First-principles data

According to PBE, TiO₂(B) (space group #12) (pressurized to 4 GPa) has a largest O–ligand distance in the first coordination shell of 2.136 angstrom and a volumetric change of -2.117 %.
At the PBEsol level, LaBiAl₂O₆ (space group #121) (under uniaxial strain of +1.5% in the [100] direction) (remark: doubtful) shows a harmonic average of the effective mass of holes over crystal directions of 1.337 m0.
According to PBEsol, Ga2BC2 (space group I4/mmm) has a formation enthalpy of 0.70 eV atom⁻¹.
According to SevenNet-0 (machine-learned potential), GaLuO3 (space group R-3) has a bulk modulus K of 177 GPa.
According to r2SCAN, SrTi₃O₆ (space group #123) has a near-Fermi-level density of states (DOS, window half-width ≈ 0.2 eV) of 0.217 states/eV per atom, an electron spin polarization in an energy window around E_F of 70.74 % and a largest single-site spin moment (m_max) of 1.638 μ_B.
At the PBEsol level, ZnCr2O4 (space group Fd-3m) (remark: not the ground state) shows a calculated VBM–CBM gap of 0.78 eV.
According to SevenNet-l3i5 (machine-learned potential), rock-salt VN (space group #225) has a G_H of 40.35 GPa, a modulus of elasticity (Hill average) of 116.2 GPa, an elastic tensor component C11 of 544.7 GPa, an elastic tensor component C12 of 216.5 GPa, an elastic tensor component C44 of 6.77 GPa and a ν_VRH of 0.441. Experiment gives it a shear modulus of 142 GPa (NaCl type) and a Young's modulus of 357 GPa (NaCl type). Experiment gives VN (Fm-3m) a C11 of 533 GPa (film, line-focus acoustic microscopy), a C12 of 135 GPa (film, line-focus acoustic microscopy), a C44 of 133 GPa (film, line-focus acoustic microscopy) and a Poisson's ratio of 0.256 (film, VRH average of measured elastic constants).
According to PBE, SiO2 (space group C2) (remark: doubtful) has a harmonic average of the effective mass of holes over crystal directions of 4.787 m0.